{"compound": "trigonal Ni2Co2SiGe", "space_group": "P3m1, No. 156", "method": "DFT-LDA", "volume per atom [Å³ per atom]": 10.5}
{"compound": "tetragonal Ti5Te4", "space_group": "I4/m, No. 87", "system": "at 8 GPa", "method": "PET-OMat-S (machine-learned potential)", "volume per atom [Å³ per atom]": 19.7, "lab value": "Ti5Te4 (I4/m) at ambient pressure: volume 21.65 Å³/atom (diffraction)"}
{"compound": "Ni8CO", "space_group": "P4/mmm", "system": "no spin", "method": "DFT (PBEsol)", "volume per atom [Å³ per atom]": 10.1}
{"compound": "CdI2-type manganese diiodide", "method": "rev-vdW-DF2", "remark": "not the ground state", "volume per atom [Å³ per atom]": 32.9}
{"compound": "rhombohedral Cd5S2SeTe2", "space_group": "R3m, No. 160", "method": "Stillinger-Weber (force field)", "volume per atom [Å³ per atom]": 28.8}
{"compound": "cubic caesium antimonide", "space_group": "Fm-3m, No. 225", "method": "DFT (PBEsol)", "volume per atom [Å³ per atom]": 46.2}
{"compound": "tetragonal AuAgTi6", "space_group": "P4/mmm, No. 123", "system": "P4/mmm order with 33% unlike pairs", "method": "DFT (PBE)", "volume per atom [Å³ per atom]": 17.0}
{"compound": "Heusler FeCo2In", "space_group": "Fm-3m", "system": "at 9 GPa", "method": "DFT (PBE)", "volume per atom [Å³ per atom]": 12.7, "lab value": "FeCo2In (Fm-3m) at ambient pressure: volume 11.67 Å³/atom (diffraction)"}